CoSr3C7 (Cmcm) / PBE / cell volume per atom 15 Å^3/atom
V4HfS5Se5 (P3m1), pressure: 1 GPa / PBE+D3(BJ) / largest single-site spin moment (m_max) 0.915 μB
Mn2ReCSn (P4/mmm), +0.5% biaxial strain parallel to (001) / PW91 / net magnetization 0.6 μ_B/atom
ordered Ga0.625Al0.375Se (P3m1) / r2SCAN+D3(BJ) / effective mass of electrons 0.57 m_0
W2Nb2SSe7 (Pm) / r2SCAN+rVV10 / DOS near EF (about ±0.4 eV) 0.410 states/eV per atom
Cd3MgSn2O8 (Pm), +2% biaxial strain in the (100) plane / PW91 / computed Eg^dir 0.912 eV
PdS2 (Pbca) / PBE+D3(BJ) / lattice parameter a 5.510 Å / b 5.576 Å / c lattice constant 7.120 Å / density 5.178 g/cm³ / average nearest-neighbour interatomic distance 2.164 Å / shortest Pd–neighbor distance in the first coordination shell 2.335 Å; vs measured: a = 5.46, b = 5.541, c = 7.531 Å (diffraction, on the paper's own axes), density = 4.75 g/cm³
LaGdO2Te (P3m1) / PBE / density 7.090 g/cm³ / average nearest-neighbour interatomic distance 2.515 Å / lattice parameter a 4.067 Å / c lattice constant 7.452 Å / average nearest-neighbor distance at the 12-coordinate Te site 3.476 Å